Task: estimate the GGA-PBEsol result for ZrSiO4 (I4_1/amd).
Answer: volume 10.9 Å³/atom
When it is measured, the volume is 10.88 Å³/atom (diffraction).